Formula & Space group & Functional & Enthalpy of formation [eV/atom] & expt. \\
\hline
Fe$_{8}$Co$_{3}$Pt & I4/mmm & r2SCAN & -0.17 & - \\
ordered MgSe$_{0.5}$S$_{0.5}$ & P-4m2 & HSEsol & -1.48 & - \\
CaLaBeAl$_{3}$Si$_{4}$ & P3m1 & r2SCAN & -0.32 & - \\
ordered Hg$_{0.2}$Zn$_{0.8}$Te & R3m & HSE06+D3 & -0.45 & - \\
Ag$_{2}$MgSiSe$_{4}$ & I-42m & r²SCAN+rVV10 & -0.57 & - \\
PbGa$_{2}$O$_{5}$ & C2/c & HSE06 & -1.44 & - \\
Hf3Be2C4 & Pnnm & r2SCAN & -0.56 & - \\
WS$_{2}$ & P-62c & r²SCAN+rVV10 & -0.90 & WS2 (P63/mmc): formation enthalpy -259.4 kJ/mol (thermochemical tables) \\
L12 TiZn$_{3}$ & Pm-3m & r2SCAN & -0.22 & - \\
CaGd$_{2}$ThAs$_{4}$ & Cmmm & r²SCAN+rVV10 & -1.67 & - \\
Rb$_{2}$AgTaSe$_{4}$ & Fddd & r²SCAN+rVV10 & -1.08 & - \\
CrFeB$_{8}$ & P2$_{1}$/c & r2SCAN & -0.17 & - \\
AlAs & P63mc & r2SCAN & -0.62 & AlAs (F-43m): formation enthalpy -27.8 kcal/mol (298 K) \\
LaCoGe & P4/nmm & r2SCAN & -0.60 & - \\
Ga$_{2}$GeTe & I-42d & r2SCAN & -0.24 & - \\
BaS$_{9}$ & P1 & r2SCAN & -0.47 & - \\